| compound | space group | system | functional | remark | result | measured |
|---|---|---|---|---|---|---|
| ZrTiPd | Cmcm | - | LAK | - | average DOS within approximately ±0.4 eV of the Fermi level 0.682 states/eV per atom | - |
| Sr$_{2}$Ca$_{4}$Te$_{3}$Se$_{3}$ | C2/m, monoclinic | - | GGA-PBEsol | doubtful | m$_{e}$* 0.36 m_0 | - |
| LaScPt$_{2}$ | Amm2, orthorhombic | - | PET-MAD-S 1.6 (machine-learned potential) | - | Hill shear modulus 26.27 GPa; polycrystalline Young's modulus (Hill) 72.23 GPa; Poisson's ratio (Voigt–Reuss–Hill average) 0.375; polycrystalline longitudinal elastic wave velocity v$_{l}$ 3.470 km/s; v$_{t}$ (polycrystal) 1.554 km/s; θ$_{D}$ from elastic constants 186.5 K | - |
| Ta$_{3}$PdZn$_{2}$ | P4/mmm, tetragonal | - | PET-MAD-S 1.6 (machine-learned potential) | - | highest Gamma-point phonon wavenumber of the calculated cell 227.2 cm-1 | - |
| HfZr$_{4}$Se$_{10}$ | P$\bar{3}$m1, trigonal | +3% [11$\bar{2}$0] uniaxial strain, lateral dimensions fixed | rVV10 | - | E(ε) − E(0) 7.458 meV atom⁻¹; uniaxial stress (tension positive) 2.973 GPa | - |
| TaAl3 | Pm-3m | - | DFT-LDA | - | V/N 15 Å³/atom | TaAl3 (I4/mmm): volume 15.75 Å³/atom (293 K, diffraction) |
| Cd$_{4}$SnSe$_{5}$ | Imm2, orthorhombic | - | r²SCAN | - | m$_{e}$* 0.58 m_0 | - |
| Pb₂SnSTeSe | Imm2, #44 | - | r²SCAN | without LO-TO splitting | highest Γ-point phonon frequency 177 cm-1 | - |
| RbCdBiI$_{6}$ | P312, trigonal | at 3 gigapascals | DD-PBE0 | - | computed smallest direct gap 3.884 eV | - |
| BePb$_{2}$S$_{3}$ | Immm, orthorhombic | - | AM05 | - | average DOS within approximately ±0.2 eV of the Fermi level 0.106 states/eV per atom | - |
| CaNbP | P4/nmm, tetragonal | - | PBEsol+DMFT | - | largest persistent d-electron local moment in the paramagnet 0.099 μB; maximum equal-time d-shell moment 1.712 μB; quasiparticle mass renormalization 1.054 | - |
| Mg$_{2}$SiO$_{4}$ | P$\bar{3}$m1, trigonal | - | GGA-PBEsol | - | ε$_{∞}$ (isotropic average) 2.896; orientationally averaged refractive index in the long-wavelength limit 1.702; extraordinary minus ordinary refractive index 0.027 | Mg2SiO4 (forsterite): refractive index 1.67 (at 589 nm, single value for birefringent crystal); Mg2SiO4 (forsterite, Pnma): size of the birefringence 0.035 (at 589 nm, gamma minus alpha) |
| TaTiNb$_{4}$Si$_{4}$ | P4/m, tetragonal | biaxial ε$_{∥}$ = -0.5%, (001) plane | r²SCAN | - | out-of-plane strain ε$_{⊥}$ for the (001) orientation 0.386 % | - |
| HgInSbSe | R3m, rhombohedral | - | r²SCAN | - | calculated density 6.555 g/cm³; ⟨d$_{NN}$⟩ 2.686 Å; lattice constant a 4.549 Å; c 21.89 Å; average nearest-neighbor distance at the 4-coordinate Sb site 2.781 Å | - |
| SrAu | R$\bar{3}$m, rhombohedral | - | PET-MAD-S 1.6 (machine-learned potential) | - | V/N 37 Å³/atom | SrAu (P21/m): volume 29.10 Å³/atom (diffraction) |
| InGaAlAs$_{3}$ | P3m1, trigonal | - | r2SCAN+D3(BJ) | - | computed VBM–CBM gap 0.7 eV | - |
| β-Ga$_{2}$O$_{3}$ | - | -2% strain applied along the [010] axis | GGA-PBEsol | - | V/N 10 Å³/atom | unstrained Ga2O3 (C2/m): volume 10.44 Å³/atom (273 K, diffraction) |
| Sn$_{3}$GeSi$_{6}$ | R3m, rhombohedral | - | MS0 | - | m$_{e}$* 0.28 m_0 | - |
| CaRh$_{2}$O$_{6}$ | P$\bar{3}$1m, trigonal | - | MS1 | doubtful: the average over energy may be far from the value at the Fermi level itself, and can even change the other way | average DOS within approximately ±0.2 eV of the Fermi level 0.470 states/eV per atom | - |
| MnBeZn$_{2}$O$_{4}$ | I$\bar{4}$2m, tetragonal | -2.4% strain applied along the [110] axis | AM05 | - | magnetic moment per atom 0.6 μ_B/atom | - |
| NaC2O2 | C2/m | - | DFT-LDA | doubtful: it relaxed to a cell whose proportions differ from the given one's by over 8% | hole effective mass (harmonic mean over directions) 2.789 m_0 | - |
| RuPdAl$_{2}$ | P4/mmm, tetragonal | - | r²SCAN | doubtful: the cell and its end members may not have kept one structure | formation energy referenced to the Pm$\bar{3}$m phases of PdAl and RuAl -96.28 meV atom⁻¹ | - |
| Al$_{2}$Si$_{2}$AsP | Cm, monoclinic | - | AM05 | doubtful | m$_{e}$* 0.34 m_0 | - |
| B$_{4}$AlPSb$_{4}$ | R3m, rhombohedral | - | HSE | - | computed VBM–CBM gap 0.0 eV | - |
| Cs2AgAuTiS4 | C222 | - | DFT-LDA | - | V/N 25 Å³/atom | - |
| IrAgCuGa | F$\bar{4}$3m, cubic | - | HSE | - | average DOS within approximately ±0.2 eV of the Fermi level 0.298 states/eV per atom; Fermi velocity averaged over the Fermi surface 9.242 10⁵ m/s | - |
| In$_{2}$Ga$_{3}$As$_{5}$ | Imm2, orthorhombic | - | r²SCAN | - | V/N 25 Å³/atom | - |
| NaAgF$_{6}$ | R$\bar{3}$, rhombohedral | - | r²SCAN | doubtful | lattice constant a 5.125 Å; c 14.63 Å | - |
| HfZrTi2S8 | P3m1 | -3% uniaxial strain along [11-20] | HSE06+D3(BJ) | - | computed smallest direct gap 1.086 eV | - |
| MnMoN$_{2}$ | P6$_{3}$/mmc, hexagonal | - | AM05 | not the ground state | average DOS within approximately ±0.2 eV of the Fermi level 0.705 states/eV per atom; spin polarisation near the Fermi level -6.55 %; largest single-site spin moment (m$_{max}$) 2.723 μB | - |
| LiTlGeF$_{6}$ | P312, trigonal | - | GGA-PBEsol | - | second-order elastic constant C$_{13}$ 20.45 GPa; second-order elastic constant C$_{33}$ 48.31 GPa; second-order elastic constant C$_{44}$ 12.82 GPa; Poisson's ratio (Voigt–Reuss–Hill average) 0.320; polycrystalline longitudinal elastic wave velocity v$_{l}$ 3.155 km/s; v$_{t}$ (polycrystal) 1.625 km/s | - |
| ZnGePSb | Cm, monoclinic | - | r²SCAN | - | V/N 24 Å³/atom | - |